DFT results

monoclinic KO3Cl (P21/m), +2.25% shear strain between [100] and [010] | GGA-PBE | calculated bandgap energy: 5.55 eV; vs experimental value: unstrained KO3Cl (P21/m): band gap 8.0 eV (reflection and photoemission yield spectra)
MgLaYO4 (I4mm, no. 107), pressure: 2 GPa | GGA-PBEsol | calculated bandgap energy: 2.68 eV
SnGeSiN4 (Pm, no. 6), +0.5% [100] uniaxial strain | GGA-PBEsol | calculated bandgap energy: 1.62 eV
β-Sn3N4, initial structure: P63 | LAK | calculated bandgap energy: 0.85 eV; vs experimental value: Sn3N4 (γ, spinel, Fd-3m): band gap 1.55 eV
CaCH2O3Cl (C2/m), +2% biaxial strain in the (001) plane, other dimensions held | GGA-PBE | calculated bandgap energy: 3.52 eV
TiWNi4 (C2/m, no. 12), ε_biax = -1% in the (010) plane | GGA-PBE | calculated bandgap energy: 0.00 eV
MgSc2V2Cd (Cmmm) | LAK | calculated bandgap energy: 0.00 eV
MgZn5Bi4 (P-42m) | GGA-PBE | calculated bandgap energy: 0.00 eV